| formula | symmetry | case | theory | result | experiment |
|---|---|---|---|---|---|
| Ba2 Ga1 Pd1 | R3m, #160 | (0001) slab | r²SCAN+rVV10 | surface energy 0.26 J/m2 | - |
| Hf2Be2Tl | P4/mbm | (210) surface | r²SCAN | surface energy 2.07 J/m2 | - |
| Dy1 Ru2 Si2 | I4/mmm, #139 | - | r²SCAN | volume 16.5 Å³/atom | volume = 16.04 Å³/atom (diffraction) |
| Cu8 O40 Sb1 Ti15 | P1, #1 | - | HSE06 | volume 10.7 Å³/atom | - |